Computed values

At the DFT-LDA level, Nb<sub>2</sub>Rh (I4/mcm, #140) shows a density of states within about 0.2 eV of the Fermi level of 0.841 states/eV per atom.
According to LAK, AuPt (P-6m2, #187) has a density of states within about 0.2 eV of the Fermi level of 1.227 states/eV per atom and a mean Fermi velocity of 3.114 10⁵ m/s.
At the HSE06 hybrid DFT level, TaTi<sub>3</sub>Mo<sub>4</sub> (Pmm2, #25) (in the unit cell of TaW<sub>3</sub>Mo<sub>4</sub>) shows a density of states within about 0.2 eV of the Fermi level of 0.824 states/eV per atom.
At the GGA-PBEsol level, PdPt2Sb2 (R-3m) (+1% uniaxial strain along [1-100]) shows a density of states within about 0.2 eV of the Fermi level of 0.367 states/eV per atom, an energy relative to the unstrained cell of 0.351 meV/atom and a uniaxial stress, positive in tension of 0.569 GPa.
According to r2SCAN+SOC, Zr3Te (Pm-3m) has a density of states within about 0.2 eV of the Fermi level of 1.143 states/eV per atom.
At the HSE06 hybrid DFT level, TiW<sub>3</sub> (Immm, #71) shows a density of states within about 0.2 eV of the Fermi level of 0.579 states/eV per atom and a mean Fermi velocity of 5.136 10⁵ m/s.
At the DFT-LDA level, CaCuZnAl (R3m, #160) shows a density of states within about 0.2 eV of the Fermi level of 0.415 states/eV per atom and a mean Fermi velocity of 6.580 10⁵ m/s.
According to r2SCAN+SOC, PtNiSi (P3m1, #156) (+2.4% uniaxial strain parallel to [1-100]) has a density of states within about 0.2 eV of the Fermi level of 0.385 states/eV per atom, an energy relative to the unstrained cell of 4.436 meV/atom and a uniaxial stress, positive in tension of 4.384 GPa.
At the r2SCAN+SOC level, Mg<sub>4</sub>IrPtIn<sub>2</sub> (P-6m2, #187) shows a density of states within about 0.2 eV of the Fermi level of 0.502 states/eV per atom.
At the DFT-LDA level, Ti<sub>2</sub>NiAl<sub>3</sub> (P3m1, #156) (in the unit cell of Ti<sub>2</sub>AgAl<sub>3</sub>) shows a density of states within about 0.2 eV of the Fermi level of 0.870 states/eV per atom.
According to HSE06 hybrid DFT, InAu<sub>2</sub>Sb (Pm, #6) (+1.5% uniaxial strain parallel to [010]) (remark: doubtful: it relaxed to a cell whose proportions differ from the given one's by over 8%) has a density of states within about 0.2 eV of the Fermi level of 0.338 states/eV per atom, a mean Fermi velocity of 10.09 10⁵ m/s, an energy relative to the unstrained cell of 0.647 meV/atom and a uniaxial stress, positive in tension of 0.574 GPa.
At the r2SCAN meta-GGA level, V<sub>3</sub>Mo<sub>2</sub> (I4/mmm, #139) (in the unit cell of Ti<sub>3</sub>Mo<sub>2</sub>) shows a density of states within about 0.2 eV of the Fermi level of 1.131 states/eV per atom, a Drude plasma energy (mean over directions) of 5.780 eV, a Drude plasma energy (in the basal plane) of 6.091 eV, a Drude plasma energy (along c) of 5.101 eV, a resistivity times mean free path, ρλ (mean over directions) of 7.077 10⁻¹⁶ Ω m² and a resistivity times mean free path, ρλ (in the basal plane) of 6.275 10⁻¹⁶ Ω m².
At the vdW-DF2 level, ScCo2Si2 (I4/mmm) shows a density of states within about 0.2 eV of the Fermi level of 0.592 states/eV per atom.
At the MS0 level, SrTaPt (P4/nmm, #129) shows a density of states within about 0.2 eV of the Fermi level of 0.756 states/eV per atom.
At the HSE06 hybrid DFT level, MnGe (P213) (at 15 GPa) shows a density of states within about 0.2 eV of the Fermi level of 0.405 states/eV per atom, a spin polarisation near the Fermi level of -58.66 % and a largest spin moment on one atom of 3.394 μB. As measured, MnGe (P213) has an ordered moment of 1.81 μB (for Mn, in a model of a helix of constant moment, at 1.8 K, by neutron diffraction, on a powder).
According to HSE06 hybrid DFT, PdCu<sub>4</sub>Sb (F-43m, #216) (under +2.25% shear between [001] and [110]) has a density of states within about 0.2 eV of the Fermi level of 0.348 states/eV per atom, an energy relative to the unstrained cell of 1.083 meV/atom and a shear stress of 1.099 GPa.